Calculated properties

When TaSiC2 [P63mc] (+0.75% isotropic strain within the (0001) plane) is calculated with GGA-PBEsol, the mean atomic volume is 12.3 Å³/atom.
We ran GGA-PBE on Ti2PtZn [P4mm] and found that its mean atomic volume is 15.8 Å³/atom.
Measurements on unstrained ZnS (8-layer polytype, P63mc) find a volume of 19.71 Å³/atom (diffraction). We ran r²SCAN on 8H-ZnS [P63mc] (+4.5% uniaxial strain along [0001]) and found that its mean atomic volume is 20.1 Å³/atom.
We ran GGA-PBE on PrYCo2Si2 [P63/mmc] and found that its mean atomic volume is 18.9 Å³/atom.
Experiment gives Tl3AsSe3 (R3m) a volume of 28.50 Å³/atom (diffraction). When Tl3AsSe3 [R3m] is calculated with MACE-MPA-0 (machine-learned potential), the mean atomic volume is 31.7 Å³/atom.
Experiment gives unstrained LaCuSTe (P21/c) a volume of 23.46 Å³/atom (153 K, diffraction). When LaCuSTe [P21/c] (+1.5% isotropic strain within the (010) plane) is calculated with PBE+D3, the mean atomic volume is 23.9 Å³/atom.
We ran MACE-MPA-0 (machine-learned potential) on LaSi2TaO8 [I-4m2] and found that its mean atomic volume is 12.1 Å³/atom.
When Cs3NbO8 [I-42m] is calculated with MACE-MPA-0 (machine-learned potential), the mean atomic volume is 20.0 Å³/atom.
We ran GGA-PBEsol on InAl2As2Sb [Imm2] (-1% [001] uniaxial strain) and found that its mean atomic volume is 26.4 Å³/atom.
We ran EAM (force field) on PtNi2 [P-3m1] and found that its mean atomic volume is 12.0 Å³/atom.
We ran GGA-PBEsol on In4N3As [Pmm2] (at 20 gigapascals) and found that its mean atomic volume is 15.7 Å³/atom.
Measurements on unstrained Cu2ZnSnSe4 (I-42m) find a volume of 22.93 Å³/atom (diffraction). When kesterite-type Cu2ZnSnSe4 (-1.5% isotropic strain within the (001) plane) is calculated with PBE+D3(BJ), the mean atomic volume is 23.4 Å³/atom.
We ran r2SCAN+D3(BJ) on Cu2ZnSnO4 [P4mm] (at 4 GPa) and found that its mean atomic volume is 12.4 Å³/atom.
We ran GGA-PBE on Ta3Mo3C4 [P3m1] and found that its mean atomic volume is 12.4 Å³/atom.
When CrZrCN [R3m] (-0.5% isotropic strain within the (0001) plane) is calculated with SevenNet-0 (machine-learned potential) (remark: not the ground state), the mean atomic volume is 10.6 Å³/atom.
When ZrTi2N3 [Immm] is calculated with PET-OMat-S (machine-learned potential), the mean atomic volume is 10.5 Å³/atom.